When Hf2Zr2Ni2In5 (P2/m, #10) is calculated with PBE, the formation energy per atom is -0.33 eV/atom.

When MoReS2Se2 (P-6m2, #187) is calculated with PBE+D3(BJ)+SOC, the formation energy per atom is -0.55 eV/atom.

We ran PW91 on MoSiC2 (P3m1, #156) and found that its formation energy per atom is 0.16 eV/atom.

We ran r2SCAN on Ge3ZrSn2O9 (P-3m1) and found that its formation energy per atom is -1.52 eV/atom.

When CsLaCl4 (R-3m, #166) is calculated with SevenNet-l3i5 (machine-learned potential), the formation energy per atom is -2.32 eV/atom.

We ran PET-MAD-S 1.6 (machine-learned potential) on Ge3Si (P3m1) and found that its formation energy per atom is 0.02 eV/atom.

We ran PBE on Pb6SnSe7 (I4/mmm, #139) and found that its formation energy per atom is -0.55 eV/atom.

When KHgSb (P63/mmc, #194) is calculated with LDA, the formation energy per atom is -0.40 eV/atom.

As measured, CsCl (Pm-3m) has a formation enthalpy of -443.04 kJ/mol (298 K). We ran PBE on β-CsCl and found that its formation energy per atom is -2.02 eV/atom.

We ran PBE+D3 on BiAlPAs (P3m1) (remark: doubtful: it includes the strain energy of another functional's geometry) and found that its formation energy per atom is -0.10 eV/atom.

When AlB5As6 (P-6m2, #187) is calculated with PET-OMAD-S+D3(BJ) (machine-learned potential), the formation energy per atom is 0.73 eV/atom.

We ran r2SCAN on Sr2HfZrO6 (Fm-3m, #225) and found that its formation energy per atom is -3.58 eV/atom.

When TiZrO4 (alloy, Pbcn) is measured, the formation enthalpy is -2024 kJ/mol, or -3.496 eV/atom (298.15 K, oxide-melt solution calorimetry). We ran PW91 on TiZrO4 (R-3m, #166) and found that its formation energy per atom is -3.27 eV/atom.

We ran PBE on RuPd2NiGe2 (P-4m2, #115) and found that its formation energy per atom is -0.30 eV/atom.

We ran MACE-MPA-0 (machine-learned potential) on KLaRu2O6 (Amm2) and found that its formation energy per atom is -1.80 eV/atom.

We ran PBEsol on PdCo3GeSi3 (Pm, #6) and found that its formation energy per atom is -0.54 eV/atom.

We ran r2SCAN on ScGa2BN4 (P3m1, #156) and found that its formation energy per atom is -0.74 eV/atom.

When A15 V3Sb is calculated with r2SCAN, the formation energy per atom is -0.27 eV/atom.

We ran vdW-DF on MgSn2ZnO4 (Pm) (remark: doubtful: it includes the strain energy of another functional's geometry) and found that its formation energy per atom is -1.58 eV/atom.

When CrFePd6 (I4mm, #107) is calculated with SevenNet-0 (machine-learned potential), the formation energy per atom is -0.09 eV/atom.

We ran RPBE on GeWO5 (Amm2) (remark: doubtful: it includes the strain energy of another functional's geometry) and found that its formation energy per atom is -1.52 eV/atom.

We ran PBE+D3(BJ) on WVSe4 (P-6m2, #187) and found that its formation energy per atom is -0.62 eV/atom.

We ran LDA on Ga2SeS (R3m, #160) and found that its formation energy per atom is -0.63 eV/atom.

When BaPb2S3 (P-3m1, #164) is calculated with PBEsol, the formation energy per atom is -1.07 eV/atom.